We ran RPBE on B1 GeC and found that its volume is 10.6 Å³ per atom. We ran PET-MAD-S 1.6 (machine-learned potential) on Na2BrF (space group P4/mmm) and found that its volume is 20.5 Å³ per atom. We ran DFT (PBE) on tetragonal Pb4SeSTe2 (space group No. 123) and found that its volume is 32.1 Å³ per atom. We ran PET-OMat-S (machine-learned potential) on orthorhombic titanium cobalt silicide TiCoSi (space group No. 62) and found that its volume is 13.0 Å³ per atom. As measured, KYF4 (P32) has a volume of 15.83 Å³/atom (293 K, diffraction). When rhombohedral potassium yttrium fluoride KYF4 (space group No. 166) is calculated with DFT (PBE), the volume is 16.5 Å³ per atom. We ran PET-OMAD-S+D3(BJ) (machine-learned potential) on Bi2As2SeTe5 (space group P2/m) and found that its volume is 27.7 Å³ per atom. We ran r2SCAN meta-GGA on monoclinic yttrium scandium niobium oxide YScNb2O8 (space group No. 3) and found that its volume is 12.0 Å³ per atom. Experimentally, Ru (P63/mmc) has a volume of 13.55 Å³/atom (diffraction). We ran EAM (force field) on cubic Ru (space group No. 225) and found that its volume is 14.3 Å³ per atom. As measured, GeO2 (P42/mnm) has a volume of 9.22 Å³/atom (diffraction). When argutite (GeO2) is calculated with DFT (PBE), the volume is 9.8 Å³ per atom. When ScInGa2Al4O12 (space group P1) is calculated with MACE-MPA-0 (machine-learned potential), the volume is 11.1 Å³ per atom. When NiAl2 (space group P-3m1) is calculated with EAM (force field), the volume is 13.4 Å³ per atom. Experiment gives ZrAg (P4/nmm) a volume of 19.85 Å³/atom (diffraction). We ran r2SCAN+rVV10 on γ-CuTi-type ZrAg and found that its volume is 19.8 Å³ per atom. When rhombohedral lithium tantalum niobium oxide Li2TaNbO6 (space group No. 148) is calculated with MACE-MPA-0 (machine-learned potential), the volume is 11.0 Å³ per atom. When trigonal Hg2SeTe (space group No. 156) is calculated with PET-OMAD-S (machine-learned potential), the volume is 31.7 Å³ per atom. We ran PBE+D3(BJ) on monoclinic titanium tin sulfide TiSnS4 (space group No. 10) and found that its volume is 20.4 Å³ per atom. We ran DFT (PBEsol) on rhombohedral indium scandium gallium oxide InSc2GaO6 (space group No. 146) and found that its volume is 11.4 Å³ per atom. We ran GFN1-xTB (tight binding) on tetragonal In4SbAs2P (space group No. 111) and found that its volume is 29.2 Å³ per atom. When rhombohedral In2PAs (space group No. 160) is calculated with DFT (PBEsol), the volume is 26.7 Å³ per atom. We ran MACE-MPA-0 (machine-learned potential) on orthorhombic titanium niobium oxide TiNbO4 (space group No. 65) and found that its volume is 11.5 Å³ per atom. We ran PET-MAD-S 1.6 (machine-learned potential) on monoclinic intermetallic PtCuAl2 (space group No. 4) and found that its volume is 13.9 Å³ per atom. When rhombohedral iridium ruthenium selenide IrRu3Se8 (space group No. 148) is calculated with MACE-MPA-0 (machine-learned potential), the volume is 18.2 Å³ per atom. When InGaSc4N6 (space group Cm) is calculated with PET-OMat-S (machine-learned potential), the volume is 13.5 Å³ per atom. When tetragonal intermetallic IrCo2Ga3 (space group No. 123) is calculated with DFT (PBEsol), the volume is 12.3 Å³ per atom. Experiment gives SiO2 (P42/mnm) a volume of 7.75 Å³/atom (diffraction). We ran SevenNet-l3i5+D3(BJ) (machine-learned potential) on stishovite (SiO2) (space group No. 136) and found that its volume is 7.9 Å³ per atom. We ran DFT (PBE) on BaPbRuSnO6 (space group I-4) and found that its volume is 13.8 Å³ per atom. Measurements on InSb (F-43m) find a volume of 33.85 Å³/atom (diffraction). When zinc-blende InSb is calculated with PBE+D3, the volume is 36.0 Å³ per atom. We ran r2SCAN+rVV10 on rhombohedral indium gallium sulfide InGaS2 (space group No. 160) and found that its volume is 23.7 Å³ per atom. We ran PET-OMat-S (machine-learned potential) on tetragonal intermetallic Ni2Cu (space group No. 139) and found that its volume is 11.1 Å³ per atom. We ran MACE-MPA-0 (machine-learned potential) on CoNiAl2 (space group P21) and found that its volume is 12.1 Å³ per atom. As measured, CsCdBr3 (P63mc) has a volume of 34.87 Å³/atom (293 K, diffraction). We ran r2SCAN meta-GGA on CsCdBr3 (space group P63/mmc) and found that its volume is 35.2 Å³ per atom. When Sn3SiO8 (space group Immm) is calculated with r2SCAN meta-GGA, the volume is 11.0 Å³ per atom. When ScAlN2 (space group P3m1) is calculated with optB88-vdW, the volume is 12.6 Å³ per atom.